Simulation summary

Formula & Space group & Case & experiment & Functional & Result \\
\hline
BST 50/50 (BaSrTi2O6) & #6 & point defect V(Ti)^0, calculated in a cell of 30 atoms & Ba0.5Sr0.5TiO3 (alloy, Pm-3m): optical gap = 3.05 eV (film, spin-coated at 5500 rpm on Si(100), annealed 850 C, reflectance Tauc plot) & HSE06 hybrid DFT & theoretical largest spacing between adjacent energy levels near the Fermi level 1.789 eV; theoretical electronic gap between occupied and empty levels 0.000 eV; net spin magnetic moment per cell 4 μB; highest spin moment of any atom 0.655 μB \\
LuCo3B2 & #191 & - & volume = 10.77 Å³/atom (diffraction) & r2SCAN meta-GGA & V/N 10.4 Å^3/atom \\
Ta2O5 & Pmmn & (100) surface, 3.8 Å film & - & DFT (PBEsol) & E_surf 0.63 J/m2 \\
In3As2Sb & #6 & point defect Sb(In)^0 (site 1 of 6), calculated in a cell of 24 atoms & - & DFT (PBE) & mean outward displacement of first-shell atoms from the defect site 0.091 Å; largest displacement of a host atom 0.161 Å \\
high-temperature clinoenstatite (MgSiO3) & C2/c & (001) surface, 4.9 Å film & - & DFT (PBEsol) & average nearest-neighbor distance 1.698 Å; film thickness (nucleus to nucleus) 3.654 Å; smallest interatomic separation 1.603 Å \\
gallium(III) fluoride (GaF3) & #167 & point defect V(Ga)^0, F-rich case, periodic cell with 32 atoms & - & DFT (PBE) & ΔE_f 3.28 eV \\
BaAlSi & #187 & point defect Ga(Si), 12.5% Ga-doped & - & DFT (PBEsol) & density of states within about 0.4 eV of the Fermi energy 0.544 states/eV per atom \\
Sn4SeS3 & #221 & - & SnS0.75Se0.25 (alloy, orthorhombic, Pnma): smallest direct gap = 1.2 eV (film, UV-Vis transmission) & DFT-LDA & theoretical energy band gap 0.00 eV \\